Computed values

When CuAgIn2Se2Te2 in P1 (+1.5% shear strain between [010] and [100]) is calculated with TPSSh, the computed E_gap is 0.62 eV.

We ran LDA (VWN) on BiKRbCs in F-43m (remark: doubtful: the gap is so narrow that the bands may be inverted) and found that its electron effective mass m* is 0.04 m₀.

When FeRbO3 in R-3m is calculated with HSE06, the computed E_gap is 0.00 eV.

We ran PBEsol on strontium orthogermanate (Sr2GeO4) in Ama2 ((010) in-plane biaxial strain of -3%) and found that its frequency of the lowest Γ-point optical mode (negative values denote imaginary frequencies) is 80.51 cm^-1, its mean electronic dielectric constant ε∞ is 3.467 and its direction-averaged n(0) is 1.862.

When Nb2HfSrO8 in P-3m1 is calculated with HSE06, the computed smallest direct gap is 5.936 eV.

We ran PET-OMAD-S (machine-learned potential) on MgGe2S2Se in I4/mmm and found that its formation energy from the elements is -0.61 eV/atom.

When Co3Pt in Pm-3m is calculated with HSE06, the formation energy from the elements is -0.39 eV/atom.

We ran r2SCAN+D3(BJ)-ATM on gamma-CuTi in P4/nmm ((100) in-plane biaxial strain of +2.4%) and found that its mean atomic volume is 14.2 Å³ per atom. Experiment gives unstrained CuTi (P4/nmm) a volume of 14.22 Å³/atom (diffraction).

We ran HSE06 on MoZrSi6 in P4/mmm (lattice parameters set to ZrMoAl6 values) and found that its net magnetic moment μ is 0.08 μB per atom.

When cesium tetrachlorozincate (Cs2ZnCl4) in I4/mmm is calculated with BEEF-vdW, the formation energy from the elements is -1.77 eV/atom. As measured, Cs2ZnCl4 (Pnma) has a formation enthalpy of -1340.5 kJ/mol (298.2 K, solution calorimetry).

When ordered YFe2Si1.5Ge0.5 in Amm2 is calculated with HSE06, the mean atomic volume is 14.9 Å³ per atom.

When MgBaF2 in R-3m is calculated with PET-MAD-S 1.6 (machine-learned potential), the frequency of the lowest Γ-point optical mode (negative values denote imaginary frequencies) is 123.6 cm^-1.

When Zn2YSbO6 in R3 is calculated with PBEsol (remark: doubtful), the hole effective mass (harmonic mean over directions) is 4.091 m₀.

When ordered Rb0.5Cs0.5ZnAs0.75P0.25 in Cm is calculated with PBEsol, the formation energy from the elements is -0.41 eV/atom.

When HgPb3Se3Te in R3m is calculated with r2SCAN+rVV10, the hole effective mass (harmonic mean over directions) is 0.682 m₀.

We ran HSE06+D3(BJ) on ordered PdSe0.75S1.25 in P3m1 and found that its density of states within about 0.4 eV of the Fermi energy is 0.245 states/eV per atom, its Voigt–Reuss–Hill shear modulus is 46.57 GPa, its VRH-averaged elastic modulus E is 117.5 GPa, its highest Gamma-point phonon wavenumber of the calculated cell is 347.2 cm^-1, its energy of mixing ΔE_mix (reference states: PdSe2 and PdS2, both in space group P-3m1) is 3.617 meV per atom and its Poisson's ratio (Voigt–Reuss–Hill average) is 0.261.